{"formula": "Li2SrPbSb2", "sg": "P-3m1", "xc": "DFT-PBEsol", "remark": "doubtful", "total (electronic + ionic) dielectric constant": 60.3}
{"formula": "copper aluminium disulphide", "sg": "P6_3/mmc", "case": "uniaxially strained by +1.2% along [11-20]", "xc": "GAM", "remark": "doubtful: the result may have an error that comes from the set-up or the analysis", "total (electronic + ionic) dielectric constant": 10.9, "observed": "unstrained CuAlS2 (I-42d): static permittivity 7"}
{"formula": "yttrium selenide fluoride", "sg": "P4/nmm", "xc": "r²SCAN+D3(BJ)", "total (electronic + ionic) dielectric constant": 16.0}
{"formula": "InCaO2Br", "sg": "C2/m", "xc": "DFT-PBEsol", "total (electronic + ionic) dielectric constant": 10.5}
{"formula": "GaIn3Sc3N7", "sg": "R3m", "case": "+1% (0001) biaxial strain", "xc": "DFT-PBEsol", "remark": "doubtful", "total (electronic + ionic) dielectric constant": 61.1}
{"formula": "AlGa2P2As", "sg": "Cm", "case": "uniaxially strained by +1.6% along [100]", "xc": "DFT-r2SCAN", "total (electronic + ionic) dielectric constant": 11.4}
{"formula": "GaAlCuS3Br", "sg": "Cm", "case": "shear strain of +1.5% between the [001] and [010] directions", "xc": "DFT-r2SCAN", "total (electronic + ionic) dielectric constant": 7.6}
{"formula": "Zn4Be2Se4STe", "sg": "P1", "xc": "DFT-PBEsol", "total (electronic + ionic) dielectric constant": 9.6}
{"formula": "MgCaAsN3", "sg": "P2_1", "xc": "DFT-PBEsol", "total (electronic + ionic) dielectric constant": 10.7}
{"formula": "Zn3MgS2Se2", "sg": "Cmm2", "xc": "DFT-PBEsol", "total (electronic + ionic) dielectric constant": 9.0}
{"formula": "InTlSr2BrCl5", "sg": "P1", "xc": "DFT-r2SCAN", "total (electronic + ionic) dielectric constant": 13.3}
{"formula": "Ag2SiSe3", "sg": "Cmc2_1", "xc": "DFT-PBEsol", "remark": "doubtful", "total (electronic + ionic) dielectric constant": 12.3}
{"formula": "CdHgMgS3", "sg": "Imm2", "xc": "r²SCAN+D3(BJ)-ATM", "total (electronic + ionic) dielectric constant": 11.1}
{"formula": "Al2GaYN4", "sg": "Pmm2", "xc": "DFT-PBEsol", "total (electronic + ionic) dielectric constant": 11.1}
{"formula": "Be3CdS3Se", "sg": "Pmm2", "xc": "r²SCAN+D3(BJ)", "total (electronic + ionic) dielectric constant": 8.2}
{"formula": "tetragonal scheelite bismuth orthovanadate", "sg": "I4_1/a", "case": "+2% [001] uniaxial strain, lateral dimensions fixed", "xc": "DFT-PBEsol", "total (electronic + ionic) dielectric constant": 73.7, "observed": "unstrained BiVO4 (C2/c): static permittivity 68 (polycrystal, microwave measurement at 5 GHz)"}